DFT results

ordered CdSe0.5S0.5 (P4/mmm) by rev-vdW-DF2 -> density 6.392 g/cm³, mean distance to the nearest neighbour 2.793 Å, lattice constant a 3.950 Å, lattice constant c 5.591 Å, mean distance from the Cd site to its 3 nearest neighbours 2.793 Å
Sb2GaP3 (Imm2) by DFT (PBEsol) -> density 5.296 g/cm³, mean distance to the nearest neighbour 2.498 Å, lattice constant a 3.881 Å, lattice constant b 15.84 Å, mean distance from the Sb site to its 4 nearest neighbours 2.690 Å
AgTe (F-43m) by DFT (PBE) -> density 6.167 g/cm³, mean distance to the nearest neighbour 2.741 Å, lattice constant a 6.330 Å, shortest distance from Ag to another atom 2.741 Å; vs lab value: AgTe (empressite, Pnma): density 7.51 g/cm³ (298 K)
tin monosulfide (Cmce) by rev-vdW-DF2 -> density 4.970 g/cm³, mean distance to the nearest neighbour 2.635 Å, lattice constant a 5.797 Å, lattice constant b 5.883 Å, lattice constant c 11.82 Å, mean distance from the S site to its 4 nearest neighbours 2.797 Å; vs lab value: SnS (Pnma): density 5.08 g/cm³ (288 to 298 K)
scheelite-type KO4I by DFT (PBEsol) -> density 3.720 g/cm³, mean distance to the nearest neighbour 1.952 Å, lattice constant a 5.753 Å, lattice constant c 12.41 Å, mean distance from the K site to its 8 nearest neighbours 2.796 Å; vs lab value: density 3.618 g/cm³ (tetragonal, H0_4), a = 5.75, c = 12.63 Å (tetragonal)
NaCl-type tin monoselenide, uniaxially strained by +1.5% along [001] by DFT (PBEsol) -> density 6.193 g/cm³, mean distance to the nearest neighbour 2.966 Å, shortest distance from Sn to its first shell of neighbours 2.966 Å, longest distance from Sn to its first shell of neighbours 3.013 Å, mean transverse strain -0.105 %; vs lab value: unstrained SnSe (orthorhombic, Pnma): density 6.18 g/cm³
Cu3NbTe2S2 (Cmm2) by DFT (r2SCAN) -> density 5.327 g/cm³, mean distance to the nearest neighbour 2.397 Å, lattice constant a 7.960 Å, lattice constant b 8.292 Å, lattice constant c 5.695 Å, mean distance from the Te site to its 4 nearest neighbours 2.624 Å
Ge2Ga2S5 (P-3m1) by rev-vdW-DF2 -> density 4.249 g/cm³, mean distance to the nearest neighbour 2.525 Å, lattice constant a 3.659 Å, lattice constant c 15.00 Å, mean distance from the S site to its first shell of neighbours 2.598 Å
Cd2SeTe (P3m1) by DFT (r2SCAN) -> density 5.598 g/cm³, mean distance to the nearest neighbour 2.704 Å, lattice constant a 4.487 Å, lattice constant c 7.340 Å, shortest distance from Cd to another atom 2.657 Å
VO2 (Pnma) by DFT (PBE) -> density 2.859 g/cm³, mean distance to the nearest neighbour 1.799 Å, lattice constant a 5.929 Å, lattice constant b 3.847 Å, lattice constant c 8.448 Å, shortest distance from V to another atom 1.763 Å; vs lab value: VO2 (P21/c): density 4.65 g/cm³ (specific gravity)
HfZr2SiO8 (Pmm2) by DFT (PBE) -> density 6.530 g/cm³, mean distance to the nearest neighbour 1.990 Å, lattice constant a 3.485 Å, lattice constant b 3.513 Å, lattice constant c 10.74 Å, mean distance from the Si site to its 4 nearest neighbours 1.917 Å
AuPb4 (Fd-3m) by DFT (PBEsol) -> density 10.69 g/cm³, mean distance to the nearest neighbour 2.701 Å, lattice constant a 10.84 Å, shortest distance from Au to another atom 2.701 Å
Ti3TaCo8 (R3m) by DFT (PBEsol) -> density 9.333 g/cm³, mean distance to the nearest neighbour 2.439 Å, lattice constant a 4.644 Å, lattice constant c 22.75 Å, mean distance from the Ta site to its 16 nearest neighbours 2.760 Å
CdNdPd (P-62m) by DFT (PBEsol) -> density 9.028 g/cm³, mean distance to the nearest neighbour 2.892 Å, lattice constant a 7.546 Å, lattice constant c 4.062 Å, mean distance from the Nd site to its 11 nearest neighbours 3.215 Å; vs lab value: a = 7.648, c = 4.013 Å (powder X-ray diffraction)
Cu2NiAl (F-43m) by DFT (PBE) -> density 7.294 g/cm³, mean distance to the nearest neighbour 2.506 Å, lattice constant a 5.786 Å, mean distance from the Al site to its 8 nearest neighbours 2.506 Å
TiMoN2 (P-6) by DFT (PBEsol) -> density 6.954 g/cm³, mean distance to the nearest neighbour 2.005 Å, lattice constant a 5.055 Å, lattice constant c 5.562 Å, mean distance from the Ti site to its first shell of neighbours 2.069 Å
CsCl-type TaW by DFT (PBEsol) -> density 18.33 g/cm³, mean distance to the nearest neighbour 2.779 Å, lattice constant a 3.209 Å, shortest distance from W to another atom 2.779 Å
Ag (Im-3m) by DFT (PBE) -> density 9.991 g/cm³, mean distance to the nearest neighbour 2.856 Å, lattice constant a 3.298 Å, shortest distance from Ag to another atom 2.856 Å; vs lab value: Ag (fcc, Fm-3m): density 10.53 g/cm³
1T-chromium disulfide by rev-vdW-DF2 (remark: doubtful: the cells may be in different spin or electronic states, so their differences needn't come from the stated change) -> density 3.837 g/cm³, mean distance to the nearest neighbour 2.339 Å, lattice constant a 3.308 Å, shortest distance from Cr to another atom 2.339 Å
CsVMo2O8 (P-3m1) by DFT (r2SCAN) -> density 3.712 g/cm³, mean distance to the nearest neighbour 1.906 Å, lattice constant a 5.712 Å, lattice constant c 7.977 Å, mean distance from the V site to its 6 nearest neighbours 1.964 Å; vs lab value: a = 5.662, c = 7.976 Å (diffraction)
zinc-blende gallium bismuthide (F-43m), uniaxially strained by +1% along [110] by DFT (PBEsol) -> density 7.281 g/cm³, mean distance to the nearest neighbour 2.740 Å, shortest distance from Bi to its first shell of neighbours 2.740 Å, longest distance from Bi to its first shell of neighbours 2.746 Å, mean transverse strain -0.293 %
PbTaAsO6 (P312) by DFT (PBE) -> density 7.258 g/cm³, mean distance to the nearest neighbour 1.973 Å, lattice constant a 5.213 Å, lattice constant c 5.434 Å, mean distance from the Ta site to its 6 nearest neighbours 2.006 Å
ordered CdS0.8Te0.2 (I4/m) by DFT (PBEsol) -> density 6.447 g/cm³, mean distance to the nearest neighbour 2.634 Å, lattice constant a 8.707 Å, lattice constant c 5.558 Å, mean distance from the Cd site to its 6 nearest neighbours 2.765 Å
ZnPTe3 (R-3) by rev-vdW-DF2 -> density 5.635 g/cm³, mean distance to the nearest neighbour 2.512 Å, lattice constant a 6.863 Å, lattice constant c 20.77 Å, mean distance from the Zn site to its 6 nearest neighbours 2.883 Å